formula	symmetry	theory	result	lab value
TiSb<sub>2</sub>	No. 140	r²SCAN	volume 21.7 Å³/atom	volume 21.51 Å³/atom (293 K, diffraction)
AgCd2AlS4	Pmn21	r2SCAN+rVV10	net magnetic moment 0.00 μB/atom	-
AgCu<sub>2</sub>SbTe<sub>4</sub>	No. 121	r2SCAN+rVV10	formation energy -0.05 eV/atom	-
UNbC<sub>2</sub>	No. 166	r²SCAN	largest atomic moment 1.14 μB; magnetisation 0.00 T; size of the spin polarisation at Fermi level 0.00 %; lead of parallel spins over the best other order -27 meV per magnetic atom	-
Tb2Zr2O7	Fd-3m	r²SCAN	bulk modulus 181 GPa	-
Ga2GeSe	I-42d	AFQMC on cohesion (against r2SCAN)	correction by AFQMC to the cohesive energy 0.11 eV per atom	-
Cd2OS	I-42d	r2SCAN+U	bulk modulus 81 GPa	-
CrGeSbO6	P42nm	r2SCAN+U	formation energy -1.97 eV/atom	-